DFT results

Bi4SeTe5 [C2/m] by mBEEF (remark: doubtful: it includes the strain energy of another functional's geometry) => ΔE$_{f}$ -0.13 eV/atom
CaY3Si8 [P-4m2], neutral Y vacancy (site 1 of 2), 24-atom cell, from the pure elements by PBEsol (remark: doubtful) => ΔE$_{f}$ 2.93 eV
Pd1 S1 [P4$_{2}$/mmc, no. 131], (1 0 1) facet, 12.1 Å film by r²SCAN+rVV10 => ionization potential (IP) 5.69 eV
Al8 As1 In2 N8 Sb1 [P-4, no. 81] by HSE06 => effective mass of electrons 0.23 mₑ
Al2 P3 Sc1 [P-6m2, no. 187] by PBEsol => electronic density of states near the Fermi level (within about 0.4 eV) 0.249 states/eV per atom
In1 Ir2 Ti2 [P4/mbm, no. 127], neutral antisite In on the Ti sublattice, 30-atom cell by HSEsol => electronic density of states near the Fermi level (within about 0.4 eV) 0.458 states/eV per atom
Ba1 O1 [F-43m, no. 216] by MACE-MPA-0 (machine-learned potential) => isotropic shear modulus μ (Hill approximation) 10.35 GPa, Hill-averaged Young's modulus 29.06 GPa, single-crystal elastic constant C11 56.48 GPa, single-crystal elastic constant C12 47.62 GPa, single-crystal elastic constant C44 18.05 GPa, isotropic Poisson ratio (VRH) 0.404; vs measured: Ba1 O1 (Fm-3m): shear modulus = 36.7 GPa, Poisson's ratio = 0.297 (isotropic average of measured elastic constants)
Cd3 Se5 Te1 Zn3 [P3m1, no. 156], I on the Se site (site 2 of 5), 1 in 15 by GAM => energy of substitution 0.63 eV
Nb1 Pt8 [I4/mmm, no. 139], (0 0 1) facet, 3.9 Å film by rMS-RPBEl => electronic density of states near the Fermi level (within about 0.2 eV) 1.044 states/eV per atom
Ba2 O9 Sr1 V3 [P-3m1, no. 164] by HSE06 (remark: doubtful) => net spin moment 0.07 μB per atom
Mg2 O4 Si1 [Cmc2$_{1}$, no. 36], Cr on the Mg site (4-fold site), 1 in 12 by r²SCAN+rVV10 (remark: doubtful: it includes the strain energy of another functional's geometry) => energy of substitution 2.69 eV
Pt3Ni4 [R-3m], (11-20) surface, 5.3 Å film by PBEsol => calculated band gap 0.00 eV